First-principles data

We ran PET-OMAD-S (machine-learned potential) on ZrTi2N3 (space group P2/m) (+2.4% uniaxial strain along [010]) and found that its energy relative to the unstrained cell is 5.864 meV/atom and its uniaxial stress, positive in tension is 7.693 GPa.
When ZnGeCl₆ (space group R3̄, no. 148) is calculated with PBEsol+D3, the electron effective mass is 0.49 m_e.
When ferroelectric LiTaO₃ (space group R3c, no. 161) (-1.5% uniaxial strain along [11-20]) is calculated with DFT-PBE (remark: without LO-TO splitting), the highest zone-center phonon is 886 cm-1.
When ScAlO3 (space group R3c) is calculated with DFT (LDA) (remark: doubtful), the electron effective mass is 2.64 m_e.
We ran DFT (LDA) on AuAg₇InSn (space group Pm, no. 6) and found that its density of states within about 0.2 eV of the Fermi level is 0.314 states/eV per atom.
We ran PET-OMat-S (machine-learned potential) on LiLaBi2 (space group P4/nmm) (+1.5% uniaxial strain along [110]) and found that its volume is 28.8 Å³/atom.
When LiF (space group Fm-3m) is calculated with MACE-MPA-0+D3(BJ) (machine-learned potential), the longitudinal speed of sound in a polycrystal is 7.514 km/s, the transverse speed of sound in a polycrystal is 4.641 km/s and the elastic Debye temperature is 755.8 K. When it is measured, the longitudinal speed of sound is 7.323 km/s (isotropic speed), the transverse speed of sound is 4.285 km/s (rock salt, 297 K, adiabatic, Hill average from single-crystal constants, resonance) and the Debye temperature is 732 K (calorimetric, low-temperature specific heat).
We ran PBE+D3(BJ) on AlPN2 (space group P-6m2) and found that its density of states within about 0.2 eV of the Fermi level is 0.380 states/eV per atom and its mean Fermi velocity is 5.032 10⁵ m/s.
When Ba₂ZrSnO₆ (space group P4/mmm, no. 123) (+1% uniaxial strain along [100]) is calculated with rSCAN, the volume is 14.5 Å³/atom.
When Nb3O7F (space group Cmmm) is calculated with PW91, the volume is 12.4 Å³/atom.
We ran DFT-PBE on PtNiGeSi (space group Pm) (+2.4% biaxial strain in the (001) plane) and found that its volume is 14.9 Å³/atom.
We ran GW (G0W0@PBE) on O3-NaScO₂ (space group R3̄m, no. 166) and found that its computed band gap is 6.45 eV.